Benchmark for TaP (I41md)

Band gap
- calculated, HISS+SOC: 0.00 eV
- calculated, DFT (LDA): 0.00 eV
- calculated, DFT-r2SCAN: 0.00 eV
- calculated, DFT-PBE: 0.00 eV
- calculated, TPSS: 0.00 eV
- calculated, revTPSS: 0.00 eV
- calculated, AM05: 0.00 eV
- calculated, DFT-PBEsol: 0.00 eV
- calculated, SOGGA: 0.00 eV
- calculated, SCAN: 0.00 eV
- calculated, DFT-HSE06: 0.00 eV
- calculated, HSE03: 0.00 eV
- calculated, SG4: 0.00 eV
- calculated, MS2: 0.00 eV
- lab: 0 eV (metallic, no gap)

Lattice constant a
- calculated, DFT (LDA): 3.297 Å
- calculated, DFT-PBEsol: 3.311 Å
- calculated, DFT-r2SCAN: 3.322 Å
- calculated, DFT-PBE: 3.337 Å
- lab: 3.319 Å (NbAs type)

Density
- calculated, r2SCAN+rVV10: 11.26 g/cm³
- calculated, DFT-r2SCAN: 11.18 g/cm³
- calculated, DFT (LDA): 11.52 g/cm³
- calculated, DFT-PBEsol: 11.38 g/cm³
- calculated, DFT-PBE: 11.08 g/cm³
- lab: 11.15 g/cm³ (tetragonal)
- lab: 11.143 g/cm³ (X-ray)
- lab: 11.1 g/cm³
- lab: 10.9 g/cm³ (NbAs type)